DFT results

At the PBE level, YHf2B6 [R-3m] shows an electronic density of states near the Fermi level (within about 0.4 eV) of 0.171 states/eV per atom.
According to PBEsol, YZr<sub>3</sub>B<sub>8</sub> [P6/mmm, No. 191] has an electronic density of states near the Fermi level (within about 0.4 eV) of 0.154 states/eV per atom, an isotropic shear modulus μ (Hill approximation) of 224.8 GPa, an isotropic Young's modulus in the Voigt–Reuss–Hill (VRH) scheme of 508.5 GPa, an elastic tensor component C<sub>11</sub> of 540.3 GPa, an elastic tensor component C<sub>12</sub> of 47.15 GPa and an elastic tensor component C<sub>13</sub> of 118.5 GPa.
According to PBEsol, NbV [Pm-3m] has an electronic density of states near the Fermi level (within about 0.4 eV) of 1.544 states/eV per atom, an isotropic shear modulus μ (Hill approximation) of 19.38 GPa, an isotropic Young's modulus in the Voigt–Reuss–Hill (VRH) scheme of 56.19 GPa, a maximum phonon frequency at Γ (simulation cell) of 246.8 cm^-1, a ΔE<sub>mix</sub> vs. Im-3m V and Im-3m Nb of 57.93 meV/atom and an isotropic Poisson ratio (VRH) of 0.450. Measurements on NbV (alloy, Im-3m) find a shear modulus of 39.7 GPa (Hill average of constants from in-situ neutron diffraction), a Young's modulus of 109.7 GPa (Hill average of constants from in-situ neutron diffraction) and a Poisson's ratio of 0.381 (Hill average of constants from in-situ neutron diffraction).
At the PBEsol level, Li3Cu [Pm-3m] shows an electronic density of states near the Fermi level (within about 0.4 eV) of 0.376 states/eV per atom, an isotropic shear modulus μ (Hill approximation) of 12.36 GPa, an isotropic Young's modulus in the Voigt–Reuss–Hill (VRH) scheme of 32.33 GPa, a maximum phonon frequency at Γ (simulation cell) of 429.1 cm^-1, a ΔE<sub>mix</sub> vs. Fm-3m Li and Fm-3m Cu of 66.96 meV/atom and an isotropic Poisson ratio (VRH) of 0.308.
At the LDA level, rock-salt CdO (remark: doubtful) shows an electronic density of states near the Fermi level (within about 0.4 eV) of 0.042 states/eV per atom.
At the PBE level, RuC<sub>2</sub> [Pmmn, No. 59] (keeping the RuB<sub>2</sub> lattice) shows an electronic density of states near the Fermi level (within about 0.4 eV) of 0.413 states/eV per atom.
At the RPBE level, Nb shows an electronic density of states near the Fermi level (within about 0.4 eV) of 1.339 states/eV per atom.
According to WC, rock-salt ZrC [Fm-3m] has an electronic density of states near the Fermi level (within about 0.4 eV) of 0.151 states/eV per atom.
According to r2SCAN, TaTi<sub>2</sub>B<sub>6</sub> [R-3m, No. 166] has an electronic density of states near the Fermi level (within about 0.4 eV) of 0.203 states/eV per atom.
According to WC, Sc<sub>2</sub>AgRh [P4/mmm, No. 123] has an electronic density of states near the Fermi level (within about 0.4 eV) of 0.706 states/eV per atom.
At the WC level, Sn [Cmce] shows an electronic density of states near the Fermi level (within about 0.4 eV) of 0.507 states/eV per atom.
At the SCAN level, Sr<sub>5</sub>Pb<sub>3</sub> [I4/mmm, No. 139] (remark: doubtful) shows an electronic density of states near the Fermi level (within about 0.4 eV) of 0.587 states/eV per atom.
At the PBEsol level, Al<sub>3</sub>In [I4/mmm, No. 139] shows an electronic density of states near the Fermi level (within about 0.4 eV) of 0.421 states/eV per atom, a maximum phonon frequency at Γ (simulation cell) of 240.1 cm^-1 and a ΔE<sub>mix</sub> vs. I4/mmm In and I4/mmm Al of 136.6 meV/atom.
At the PBE level, HfZr<sub>2</sub>B<sub>6</sub> [R-3m, No. 166] shows an electronic density of states near the Fermi level (within about 0.4 eV) of 0.093 states/eV per atom and an E<sub>mix</sub> (ref. HfB<sub>2</sub> and ZrB<sub>2</sub>, both P6/mmm) of -0.050 meV/atom.
According to LDA, K [Im-3m] has an electronic density of states near the Fermi level (within about 0.4 eV) of 0.727 states/eV per atom.
According to r2SCAN, Pb [Fm-3m, No. 225] has an electronic density of states near the Fermi level (within about 0.4 eV) of 0.478 states/eV per atom.
According to PBEsol, hexagonal TiB<sub>2</sub> has an electronic density of states near the Fermi level (within about 0.4 eV) of 0.130 states/eV per atom, an isotropic shear modulus μ (Hill approximation) of 269.6 GPa, an isotropic Young's modulus in the Voigt–Reuss–Hill (VRH) scheme of 604.3 GPa, an elastic tensor component C<sub>11</sub> of 676.0 GPa, an elastic tensor component C<sub>12</sub> of 71.68 GPa and an elastic tensor component C<sub>13</sub> of 110.5 GPa. In experiments on it, the shear modulus is 238 GPa (typical polycrystalline ceramic, density 4.48 g/cm3), the Young's modulus is 565 GPa (polycrystal, 293 K, evaluated trend of published measurements), the C11 is 690 GPa (single crystal), the C12 is 49 GPa (by resonant ultrasound spectroscopy, on a single crystal) and the C13 is 95.25 GPa (single crystal, 300 K).
According to r2SCAN, TaNbC<sub>2</sub> [P4/nmm, No. 129] (2:2 superlattice) has an electronic density of states near the Fermi level (within about 0.4 eV) of 0.333 states/eV per atom.
At the r2SCAN+D4 level, LiAg<sub>3</sub> [Pm-3m, No. 221] shows an electronic density of states near the Fermi level (within about 0.4 eV) of 0.306 states/eV per atom.
According to optB88-vdW, AgPt [P4/mmm, No. 123] has an electronic density of states near the Fermi level (within about 0.4 eV) of 0.695 states/eV per atom.
According to PBEsol, Ru4AlSi3 [Im-3m] has an electronic density of states near the Fermi level (within about 0.4 eV) of 0.248 states/eV per atom, an isotropic shear modulus μ (Hill approximation) of 123.5 GPa, an isotropic Young's modulus in the Voigt–Reuss–Hill (VRH) scheme of 321.0 GPa, a maximum phonon frequency at Γ (simulation cell) of 375.4 cm^-1, an isotropic Poisson ratio (VRH) of 0.299 and a polycrystalline longitudinal elastic wave velocity v<sub>l</sub> of 7.070 km/s.
At the PBEsol level, BeAl<sub>2</sub>Rh<sub>3</sub> [P-3m1, No. 164] shows an electronic density of states near the Fermi level (within about 0.4 eV) of 0.195 states/eV per atom, an isotropic shear modulus μ (Hill approximation) of 119.5 GPa, an isotropic Young's modulus in the Voigt–Reuss–Hill (VRH) scheme of 302.8 GPa, a maximum phonon frequency at Γ (simulation cell) of 359.3 cm^-1, an E<sub>mix</sub> (ref. BeRh and AlRh, both Pm-3m) of -22.14 meV/atom and an isotropic Poisson ratio (VRH) of 0.267.
At the r2SCAN level, ZrTaC2 [P4/mmm] (1 + 1 superlattice) (remark: doubtful) shows an electronic density of states near the Fermi level (within about 0.4 eV) of 0.262 states/eV per atom.
According to PBEsol, AlCu [P4/mmm] has an electronic density of states near the Fermi level (within about 0.4 eV) of 0.302 states/eV per atom and a maximum phonon frequency at Γ (simulation cell) of 331.9 cm^-1.